Compound & Symmetry & Case & measured & Functional & Remark & VBM depth below vacuum [eV] \\
\hline
(110) GeCSi$_4$ surface & #2 & 13.8-Å-thick slab & - & WC & - & 4.85 \\
ZrSnS$_2$Se$_2$ & #6 & ultrathin sheet, 2 layers thick & - & r2SCAN meta-GGA & doubtful & 6.41 \\
(010) YTaO$_4$ surface & #14 & 9.9-Å-thick slab & - & DFT (PBEsol) & - & 7.40 \\
alpha-GeSe & #62 & ultrathin sheet, 1 layer thick & GeSe (orthorhombic layered, Pnma): ionisation energy 5.48 eV (XPS) & DFT (PBEsol) & - & 4.55 \\
WMoSe$_2$Te$_2$ & #6 & ultrathin sheet, 3 layers thick & - & rev-vdW-DF2 & doubtful & 5.11 \\
(010) GaAlB$_2$N$_4$ surface & #8 & 5.7-Å-thick slab & - & DFT (PBE) & - & 5.42 \\
(11$\bar{2}$0) InGaPAs surface & #156 & 8.1-Å-thick slab & - & PBE+D4 & - & 5.20 \\
(010) Sn$_4$GeS$_3$Te$_2$ surface & #160 & 4.2-Å-thick slab & - & DFT (PBEsol) & - & 4.83 \\
tetradymite-type Bi$_2$Se$_2$Te & - & ultrathin sheet, 2 layers thick & - & HSE06@PBE & - & 5.73 \\
2H-WTe$_2$ & #194 & ultrathin sheet, 2 layers thick & - & PBE+rVV10L & - & 4.70 \\
α-MoO$_3$ & - & ultrathin sheet, 2 layers thick & MoO3 (Pnma): ionisation energy 9.5 eV & HSE06@PBE & - & 9.56 \\
(110) rock-salt RbH surface & - & 6.3-Å-thick slab & - & revPBE+D3(BJ) & - & 2.61 \\